Computed values

Compound, Symmetry, System, Functional, Remark, Result, observed
Ti2HfCN2, P3m1, -, MS2, -, density of states within about 0.4 eV of the Fermi level 0.339 states/eV per atom, -
rhombohedral Sb2Se2Te, R3m, "two-dimensional (2D) nanosheet, 3L", DFT-LDA, doubtful, electron affinity 4.31 eV, -
monoclinic Ga2PAs, C2/m, -, DFT (PBE), -, lattice constant a 13.33 Å; lattice constant b 3.977 Å; lattice constant c 6.890 Å; density 4.529 g/cm³; mean distance to the nearest neighbour 2.380 Å; β of the conventional cell 99.87 °, -
scandium antimonide ScSb, -, "(001) thin film, thickness: approx. 12 Å", DFT (PBE), -, density of states within about 0.2 eV of the Fermi level 0.179 states/eV per atom, -
monoclinic In2Ge2O7, -, -, DFT (PBEsol), -, volume 13.0 Å³ per atom, volume 12.54 Å³/atom (diffraction)
trigonal SnSSe, P3m1, "two-dimensional (2D) nanosheet, 3L", HSE03, -, calculated band gap 1.31 eV, "SnSSe (alloy, P-3m1): band gap 1.59 eV (nanostructure, diffuse reflectance)"
rhombohedral Al2PBi, R-3m, "Hf dopant on an Al site (Hf_Al), -1.2% equibiaxial strain parallel to (0001), Hf doping level 12.5%", DFT (PBEsol), -, density of states within about 0.4 eV of the Fermi level 0.466 states/eV per atom, -
monoclinic InGa3Se2S2, Pm, -, SevenNet-0+D3(BJ) (machine-learned potential), -, bulk modulus 29 GPa, -
hexagonal chromium nitride CrN(11-20) slab, P-6m2, 9.4 Å thick film, DFT (PBE), -, surface energy 2.55 J/m², -
gallium phosphide GaP, -, "(110)-oriented surface, 3.8 Å thick film", DFT (r2SCAN), -, electron affinity 3.70 eV, "electron affinity 3.45 eV (single crystal, (110) face, cleaved surface, approximate preliminary value, photoemission)"
monoclinic zirconium tin sulfide ZrSnS4, P2/m, "two-dimensional (2D) nanosheet, 2L", DFT (PBEsol), -, ionization energy 6.54 eV, -
scandium aluminum nitride ScAlN2, -, "(110) thin film, roughly 8 Å in thickness, corresponding to a {100} face of the cubic parent", RPBE, -, electron affinity 1.97 eV, -